First-principles data

Within HSE, the (110) surface of Bi2Ge2O7 (C2/m) (5.7 Å film) is found to have a calculated lowest direct band-gap energy E<sub>dir</sub> of 4.111 eV.

A (100) surface slab of SrB<sub>2</sub>C<sub>2</sub> (about 8 Å thick ({110} on the underlying tetragonal axes), with P for the outermost B) was studied in GGA-PBEsol, where its WF equals 4.7 eV.

hexagonal AlZnNb<sub>4</sub>C<sub>2</sub> (P-6m2) was studied in HSE, where its DOS within ~0.4 eV of E<sub>F</sub> equals 0.367 states/eV per atom.

A Te<sub>Cl</sub> center (site 1 of 4) in orthorhombic CuAlCl<sub>4</sub> (cuprous tetrachloroaluminate) (Pna2<sub>1</sub>) (1 in 16) was studied in r²SCANh, where its calculated maximum gap around the Fermi energy equals 2.564 eV, its calculated gap between the highest occupied and lowest unoccupied levels equals 1.345 eV, its net magnetic moment of the simulation cell (spin only) equals 1 μB and its highest spin magnetic moment among all atomic sites equals 0.522 μB. When undoped CuAlCl4 (P-42c) is measured, the optical gap is 4.3 eV (powder, diffuse reflectance edge).

Within HSE, a Pt<sub>Zn</sub> center in stannite-type CZGeSe (1 in 4) (remark: doubtful: the cell isn't fully relaxed) is found to have a calculated maximum gap around the Fermi energy of 0.281 eV and a calculated gap between the highest occupied and lowest unoccupied levels of 0.000 eV. As measured, undoped Cu2ZnGeSe4 (phase not stated) has a band gap of 1.63 eV (direct).

Au substituting for Nb in Li3NbO4 (I-43m) (1 in 4) was studied in LDA (remark: doubtful: it includes the strain energy of another functional's geometry), where its energy of substitution equals 11.5 eV.

Within HSE12s, a Si<sub>As</sub> center in rhombohedral YSr<sub>2</sub>AsO<sub>6</sub> (R-3) (1 in 4) is found to have a calculated maximum gap around the Fermi energy of 5.479 eV, a calculated gap between the highest occupied and lowest unoccupied levels of 0.000 eV, a net magnetic moment of the simulation cell (spin only) of 1 μB and a highest spin magnetic moment among all atomic sites of 0.150 μB.

Within r²SCAN+SOC, the (100) facet of orthorhombic Mo<sub>2</sub>BC (molybdenum boron carbide) (Cmcm) (7.7 Å film) is found to have a DOS within ~0.2 eV of E<sub>F</sub> of 0.504 states/eV per atom.